First-principles data

According to SevenNet-l3i5 (machine-learned potential), the lutetium aluminum tantalum oxide LuAlTa₂O₈ [P2, #3] (remark: without LO-TO splitting) has a highest zone-center phonon of 801 cm⁻¹.

According to DFT (PBE), zinc-blende InAs [F-43m] (+2% biaxial strain in the (001) plane, other dimensions held) (remark: without LO-TO splitting) has a highest zone-center phonon of 191 cm⁻¹. In the lab, unstrained InAs (F-43m) shows a highest zone-centre phonon of 215 cm⁻¹ (polycrystal, far-infrared reflectivity).

According to PET-OMat-S (machine-learned potential), ordered Sc₀.₅Ga₀.₅N [R3̄m, #166] (remark: without LO-TO splitting) has a highest zone-center phonon of 616 cm⁻¹.

At the PW91 level, CeTe [Fm-3m] (remark: without LO-TO splitting) shows a highest zone-center phonon of 153 cm⁻¹.

According to MACE-MPA-0+D3(BJ) (machine-learned potential), Cd₃S₂Se [P3m1, #156] (remark: without LO-TO splitting) has a highest zone-center phonon of 283 cm⁻¹.

At the PET-OMat-S (machine-learned potential) level, TiRuIrAl intermetallic [P4mm, #99] (ε_[110] = +1%, uniaxial) (remark: without LO-TO splitting) shows a highest zone-center phonon of 396 cm⁻¹.

According to DFT (PBE), BaCaTi2O6 [Amm2] (-1% biaxial strain in the (001) plane) (remark: without LO-TO splitting) has a highest zone-center phonon of 752 cm⁻¹.

At the PET-OMat-S (machine-learned potential) level, InGa2Al2N5 [R3m] (remark: without LO-TO splitting) shows a highest zone-center phonon of 786 cm⁻¹.

At the PET-MAD-S 1.6 (machine-learned potential) level, Al₇CCl₁₂ [R3̄, #148] (remark: without LO-TO splitting) shows a highest zone-center phonon of 536 cm⁻¹.

At the PET-MAD-S 1.6 (machine-learned potential) level, ordered Ge₀.₈₇₅Si₀.₁₂₅ [P3m1, #156] (+3% biaxial strain in (0001), no Poisson relaxation) (remark: without LO-TO splitting) shows a highest zone-center phonon of 373 cm⁻¹.

According to vdW-DF2, BaAlSn intermetallic [P6̄m2, #187] (remark: without LO-TO splitting) has a highest zone-center phonon of 266 cm⁻¹.

According to MACE-MPA-0 (machine-learned potential), the titanium tin platinum selenide TiSn₂PtSe₈ [C2/m, #12] (remark: without LO-TO splitting) has a highest zone-center phonon of 204 cm⁻¹.